Within PET-OMAD-S (machine-learned potential), Ti3AlC in Pm-3m is found to have a speed of sound (longitudinal, polycrystalline) of 7.965 km s⁻¹, a polycrystalline transverse sound velocity of 4.636 km s⁻¹ and a Debye temperature from elastic constants of 632.5 K. Within PET-OMAD-S (machine-learned potential), RbBaP in F-43m is found to have a speed of sound (longitudinal, polycrystalline) of 2.644 km s⁻¹, a polycrystalline transverse sound velocity of 1.110 km s⁻¹ and a Debye temperature from elastic constants of 111.1 K. Within PET-MAD-S 1.6 (machine-learned potential), TiTaWPt in F-43m is found to have a speed of sound (longitudinal, polycrystalline) of 4.502 km s⁻¹, a polycrystalline transverse sound velocity of 2.327 km s⁻¹ and a Debye temperature from elastic constants of 307.6 K. Cu₄TiTe₂S₂ in Fmm2 was studied in HISS, where its speed of sound (longitudinal, polycrystalline) equals 4.015 km s⁻¹, its polycrystalline transverse sound velocity equals 2.255 km s⁻¹ and its Debye temperature from elastic constants equals 271.0 K. Within EAM (force field), CoNi7 in Fm-3m is found to have a speed of sound (longitudinal, polycrystalline) of 5.702 km s⁻¹, a polycrystalline transverse sound velocity of 3.043 km s⁻¹ and a Debye temperature from elastic constants of 456.0 K. Within GAM, SrYScTe₄ in P2/m is found to have a speed of sound (longitudinal, polycrystalline) of 3.360 km s⁻¹, a polycrystalline transverse sound velocity of 1.950 km s⁻¹ and a Debye temperature from elastic constants of 191.7 K. Within SevenNet-0 (machine-learned potential), ZrRu₃B in Pm-3m is found to have a speed of sound (longitudinal, polycrystalline) of 5.971 km s⁻¹, a polycrystalline transverse sound velocity of 2.820 km s⁻¹ and a Debye temperature from elastic constants of 390.6 K. Within MACE-MPA-0 (machine-learned potential), NbRu₂ in Fd-3m is found to have a speed of sound (longitudinal, polycrystalline) of 5.120 km s⁻¹, a polycrystalline transverse sound velocity of 2.058 km s⁻¹ and a Debye temperature from elastic constants of 278.0 K. antiperovskite Y₃SnC was studied in PET-OMAD-S (machine-learned potential), where its speed of sound (longitudinal, polycrystalline) equals 5.438 km s⁻¹, its polycrystalline transverse sound velocity equals 3.359 km s⁻¹ and its Debye temperature from elastic constants equals 390.4 K. Within PET-OMat-S (machine-learned potential), LiTaIrIn in F-43m is found to have a speed of sound (longitudinal, polycrystalline) of 4.532 km s⁻¹, a polycrystalline transverse sound velocity of 2.395 km s⁻¹ and a Debye temperature from elastic constants of 316.2 K. ScIrCoGa in F-43m was studied in MACE-MPA-0 (machine-learned potential), where its speed of sound (longitudinal, polycrystalline) equals 5.130 km s⁻¹, its polycrystalline transverse sound velocity equals 2.690 km s⁻¹ and its Debye temperature from elastic constants equals 367.2 K. Within PBEsol, AlGaPBi in Cc is found to have a speed of sound (longitudinal, polycrystalline) of 4.366 km s⁻¹, a polycrystalline transverse sound velocity of 2.465 km s⁻¹ and a Debye temperature from elastic constants of 278.2 K. Within PBEsol, RbCdIrBr₄Cl₂ in C2 is found to have a speed of sound (longitudinal, polycrystalline) of 2.323 km s⁻¹, a polycrystalline transverse sound velocity of 1.166 km s⁻¹ and a Debye temperature from elastic constants of 122.4 K. Within PET-OMat-S (machine-learned potential), AlB2AsPSb in Cm is found to have a speed of sound (longitudinal, polycrystalline) of 6.406 km s⁻¹, a polycrystalline transverse sound velocity of 3.805 km s⁻¹ and a Debye temperature from elastic constants of 480.4 K. Within PBEsol, Ba₂SrAu₃O₆ in C2/m is found to have a speed of sound (longitudinal, polycrystalline) of 3.244 km s⁻¹, a polycrystalline transverse sound velocity of 1.338 km s⁻¹ and a Debye temperature from elastic constants of 162.2 K. Within PBEsol, Al₂BN₂P in Imm2 is found to have a speed of sound (longitudinal, polycrystalline) of 10.22 km s⁻¹, a polycrystalline transverse sound velocity of 5.834 km s⁻¹ and a Debye temperature from elastic constants of 864.6 K. AlIn5SbAs5 in P1 was studied in MACE-MPA-0 (machine-learned potential), where its speed of sound (longitudinal, polycrystalline) equals 3.571 km s⁻¹, its polycrystalline transverse sound velocity equals 1.840 km s⁻¹ and its Debye temperature from elastic constants equals 197.6 K. Within HSEsol, HfRuCoGa in F-43m is found to have a speed of sound (longitudinal, polycrystalline) of 5.660 km s⁻¹, a polycrystalline transverse sound velocity of 3.216 km s⁻¹ and a Debye temperature from elastic constants of 442.9 K. Within PET-OMAD-S+D3(BJ) (machine-learned potential), LiTiRhSn in F-43m is found to have a speed of sound (longitudinal, polycrystalline) of 5.370 km s⁻¹, a polycrystalline transverse sound velocity of 2.803 km s⁻¹ and a Debye temperature from elastic constants of 383.0 K. Within PBEsol, Mn₇S₃Te₄ in Imm2 (remark: not the ground state) is found to have a speed of sound (longitudinal, polycrystalline) of 3.209 km s⁻¹, a polycrystalline transverse sound velocity of 1.589 km s⁻¹ and a Debye temperature from elastic constants of 180.6 K. CaSc₂O₄ in Fd-3m was studied in SevenNet-l3i5+D3(BJ) (machine-learned potential), where its speed of sound (longitudinal, polycrystalline) equals 7.370 km s⁻¹, its polycrystalline transverse sound velocity equals 3.557 km s⁻¹ and its Debye temperature from elastic constants equals 502.3 K. ordered Sr₀.₅Ca₀.₅PdAu₄ in Imm2 was studied in r²SCAN, where its speed of sound (longitudinal, polycrystalline) equals 3.541 km s⁻¹, its polycrystalline transverse sound velocity equals 1.698 km s⁻¹ and its Debye temperature from elastic constants equals 208.1 K. CaAgBi in F-43m was studied in PET-OMat-S (machine-learned potential), where its speed of sound (longitudinal, polycrystalline) equals 3.282 km s⁻¹, its polycrystalline transverse sound velocity equals 1.789 km s⁻¹ and its Debye temperature from elastic constants equals 194.4 K. Experimentally, CaAgBi (P63mc) has a Debye temperature of 185 K (single crystal, calorimetric, low-temperature Cp/T fit with T^3 and T^5 terms). Co₄Al₅Si₃ in P-43m was studied in GAM, where its speed of sound (longitudinal, polycrystalline) equals 6.995 km s⁻¹, its polycrystalline transverse sound velocity equals 3.428 km s⁻¹ and its Debye temperature from elastic constants equals 479.4 K. Mg₂Zn₃CdO₆ in P1 was studied in PBEsol, where its speed of sound (longitudinal, polycrystalline) equals 5.899 km s⁻¹, its polycrystalline transverse sound velocity equals 2.671 km s⁻¹ and its Debye temperature from elastic constants equals 387.0 K. Within PBEsol, YbPdAg₄ in F-43m is found to have a speed of sound (longitudinal, polycrystalline) of 3.801 km s⁻¹, a polycrystalline transverse sound velocity of 1.907 km s⁻¹ and a Debye temperature from elastic constants of 241.2 K. Within LDA, ScPtAs in F-43m is found to have a speed of sound (longitudinal, polycrystalline) of 4.670 km s⁻¹, a polycrystalline transverse sound velocity of 2.316 km s⁻¹ and a Debye temperature from elastic constants of 293.2 K. InAlBP₃ in Pmn2₁ was studied in r²SCAN, where its speed of sound (longitudinal, polycrystalline) equals 6.821 km s⁻¹, its polycrystalline transverse sound velocity equals 3.961 km s⁻¹ and its Debye temperature from elastic constants equals 493.3 K. Within SevenNet-0 (machine-learned potential), MgRuCoSi in F-43m is found to have a speed of sound (longitudinal, polycrystalline) of 6.145 km s⁻¹, a polycrystalline transverse sound velocity of 2.687 km s⁻¹ and a Debye temperature from elastic constants of 387.2 K. Within PBEsol, TiSiTaC₃ in Imm2 is found to have a speed of sound (longitudinal, polycrystalline) of 7.897 km s⁻¹, a polycrystalline transverse sound velocity of 4.614 km s⁻¹ and a Debye temperature from elastic constants of 711.2 K. Within PBEsol, ordered AgAl₀.₅In₀.₅Se₀.₅S₁.₅ in P1 is found to have a speed of sound (longitudinal, polycrystalline) of 4.280 km s⁻¹, a polycrystalline transverse sound velocity of 1.916 km s⁻¹ and a Debye temperature from elastic constants of 226.2 K. Cu₂CdSiTe₂S₂ in Fmm2 was studied in PBEsol, where its speed of sound (longitudinal, polycrystalline) equals 4.276 km s⁻¹, its polycrystalline transverse sound velocity equals 2.119 km s⁻¹ and its Debye temperature from elastic constants equals 250.1 K.